{"compound": "diantimony trisulfide (Sb2S3)", "space_group": "Pnma", "lab value": "volume = 24.30 Å³/atom (diffraction)", "method": "PBE+D3(BJ)", "atomic volume [Å³ per atom]": 23.5}
{"compound": "LiAgCl2", "space_group": "R-3m", "method": "PBE", "calculated width of the largest electronic gap close to EF [eV]": 3.120, "calculated energy separation between the highest filled and lowest empty states [eV]": 3.120}
{"compound": "Sn5ZnO6", "space_group": "Pmm2", "method": "vdW-DF", "hole effective mass mh* harmonically averaged over directions [m_e]": 1.002}
{"compound": "tetragonal magnesium difluoride(101)", "system": "10.3 Å thick film", "method": "PET-MAD-S 1.6 (machine-learned potential)", "E_surf [J m⁻²]": 0.90}
{"compound": "HfCoNiSi2", "space_group": "P4/nmm", "method": "PET-OMat-S (machine-learned potential)", "lowest optical-branch frequency at the BZ center (negative for an imaginary mode) [cm^-1]": 87.38}
{"compound": "TaSnS2Se2", "space_group": "Pm", "method": "PBE+D3(BJ)", "lattice parameter a [Å]": 5.809, "length of lattice vector b [Å]": 3.577, "lattice constant c [Å]": 6.630}
{"compound": "Ga2NP(11-20)", "space_group": "P3m1", "system": "7.0 Å thick film", "method": "PBE+D3(BJ)", "ionisation energy [eV]": 5.28}
{"compound": "Zn2SiO4", "space_group": "I-42d", "system": "Sb substituting for Zn, 1 in 8", "method": "SevenNet-0 (machine-learned potential)", "substitution energy [eV]": 2.56}
{"compound": "GeSi2N4(010)", "space_group": "P21/m", "system": "6.0 Å thick film", "method": "revTPSS", "calculated Eg [eV]": 1.85}
{"compound": "InGaAlP3", "space_group": "P3m1", "method": "PW91", "calculated width of the largest electronic gap close to EF [eV]": 1.150, "calculated energy separation between the highest filled and lowest empty states [eV]": 1.150}
{"compound": "cadmium(II) selenide (CdSe)", "space_group": "Fm-3m", "system": "(001) slab, 14.3 Å thick film", "lab value": "bulk CdSe (P63mc): band gap = 1.74 eV (300 K)", "method": "PW91", "calculated Eg [eV]": 0.00}
{"compound": "ordered W0.5Mo0.5S1.5Te0.5", "space_group": "P3m1", "system": "Cl replacing S (site 1 of 3), 16.7% Cl doping", "method": "PBE0", "remark": "doubtful", "net spin magnetisation per cell [Bohr magnetons]": 0.111, "maximum local spin moment [Bohr magnetons]": 0.089}
{"compound": "SnGe4C", "space_group": "P3m1", "system": "Sb replacing Sn, 1/4 substitution", "method": "PBEsol", "substitution energy [eV]": 0.15}
{"compound": "Cd2ZnS2Se(100)", "space_group": "I-4m2", "system": "8.1 Å thick film", "method": "r²SCAN+D4", "E_vac − E_CBM [eV]": 4.03}
{"compound": "NiCu2(111)", "space_group": "Fm-3m", "system": "9.3 Å thick film", "method": "PBE", "remark": "doubtful: it includes the strain energy of another functional's geometry", "E_surf [J m⁻²]": 1.10}
{"compound": "YCu2", "space_group": "Imma", "lab value": "band gap = 0 eV (a metal, no gap)", "method": "LDA", "calculated Eg [eV]": 0.00}
{"compound": "TiCoBi(110)", "space_group": "F-43m", "system": "8.4 Å thick film", "method": "LDA", "calculated minimum direct band gap [eV]": 0.264}
{"compound": "LaB6", "space_group": "Pm-3m", "lab value": "formation enthalpy = -0.5928 eV/atom (298 K, solution calorimetry in Pt)", "method": "r2SCAN", "enthalpy of formation [eV atom⁻¹]": -0.63}
{"compound": "Si8CGe7", "space_group": "Amm2", "method": "PBEsol", "electronic DOS in a window of about ±0.4 eV centered on the Fermi energy [states/eV per atom]": 0.080}
{"compound": "RuIr2NiSi8", "space_group": "P2/m", "method": "PET-OMat-S (machine-learned potential)", "compression modulus [GPa]": 164}
{"compound": "HfTiNbN3", "space_group": "I4mm", "system": "(110) surface, 8.7 Å film", "method": "RPBE", "calculated Eg [eV]": 0.00}
{"compound": "Hf2VCN2", "space_group": "Imm2", "method": "PET-OMat-S (machine-learned potential)", "remark": "not the ground state", "compression modulus [GPa]": 245}
{"compound": "ordered PbSn2S1.5Se1.5", "space_group": "Pm", "system": "neutral S-site vacancy (site 1 of 3), 24-atom supercell", "method": "r2SCAN", "mean outward NN displacement Δr around the defect [Å]": -0.156, "maximum host-atom displacement [Å]": 0.294}
{"compound": "alpha-cristobalite silicon(IV) oxide(001)", "system": "10.6 Å thick film", "lab value": "SiO2 (phase not stated): electron affinity = 0.9 eV", "method": "vdW-DF-cx", "E_vac − E_CBM [eV]": 4.59}